Calculated properties

revTPSS predicts that orthorhombic Au2 C1 Na4 S1 (Amm2) has a computed band-gap energy of 0.0 eV. PET-OMat-S (machine-learned potential) gives Hf2GeSiO8 (Pm) a lowest zone-center optical phonon frequency (negative if imaginary) of 89.88 1/cm. PBE+D3(BJ) gives trigonal bismuth selenide Bi2Se (P-3m1) (+1.2% uniaxial strain along [11-20]) (remark: doubtful) an average DOS within approximately ±0.4 eV of the Fermi level of 0.446 states/eV per atom and an elastic strain energy of 0.638 meV per atom. PET-OMat-S (machine-learned potential) gives Mo4AlSe8 (F-43m) a lowest zone-center optical phonon frequency (negative if imaginary) of 87.38 1/cm. PET-OMat-S (machine-learned potential) gives cubic Y-Pt-Bi compound YPtBi (F-43m) an aggregate compressional wave velocity VP of 3.570 km/s, a transverse acoustic velocity vT in polycrystalline form of 1.995 km/s and a Debye temperature from elastic wave velocities of 224.4 K. In experiments on it, the Debye temperature is 222 K (single crystal, calorimetric, relaxation calorimetry). PBEsol predicts that monoclinic bismuth scandium indium nitride BiSc6InN8 (C2/m) has an average nearest-neighbor distance at the 6-coordinate Bi site of 2.365 Å. PBEsol gives HfZr2SiO8 (P2/m) (on the lattice of HfZr2TiO8) an average electron effective mass of 0.88 m0. PBE predicts that PbSiO3 (Pm-3m) (remark: without LO-TO splitting) has a maximum zone-center phonon frequency (no LO-TO splitting) of 524 1/cm. PBE gives tetragonal barium strontium hafnium oxide BaSrHf2O6 (P4/mmm) (P4/mmm order with 33% unlike pairs) a volume of 14 Å³/atom. r²SCAN gives orthorhombic magnesium zinc oxide MgZn2O3 (Imm2) (at 20 GPa) an a of 3.132 Å, a lattice parameter b of 9.343 Å, a c lattice constant of 4.345 Å, a mass per unit volume of 5.305 g/cm^3, a mean nearest-neighbour (NN) spacing of 1.893 Å and a minimum first-shell distance around O of 1.882 Å. SevenNet-l3i5 (machine-learned potential) gives rhombohedral titanium tantalum niobium carbide TiTa3NbC5 (R3m) (+2.25% biaxial strain in the (10-10) plane) a volume of 11 Å³/atom. PBEsol predicts that monoclinic Mg-Ag-Au-Zn compound Mg5AgAuZn5 (Pm) (-1.5% biaxial strain in the (010) plane, other dimensions held) (remark: doubtful: the average over energy may be far from the value at the Fermi level itself, and can even change the other way) has an average DOS within approximately ±0.4 eV of the Fermi level of 0.324 states/eV per atom. PBEsol gives hexagonal Co-Pd compound Co3Pd (P-6m2) a total magnetic moment per atom of 1.3 μB/atom. PBEsol predicts that orthorhombic nickel silicide NiSi (Pmmn) has an average DOS within approximately ±0.2 eV of the Fermi level of 0.292 states/eV per atom and an average electron speed at the Fermi level of 5.691 10⁵ m/s. rev-vdW-DF2 predicts that rhombohedral B1 N2 Sb1 (R3m) has an average DOS within approximately ±0.2 eV of the Fermi level of 0.242 states/eV per atom and an average electron speed at the Fermi level of 4.786 10⁵ m/s. vdW-DF2 gives orthorhombic sodium lithium manganese sulfide NaLiMn2S4 (Pmm2) (remark: not the ground state) a computed band-gap energy of 0.0 eV.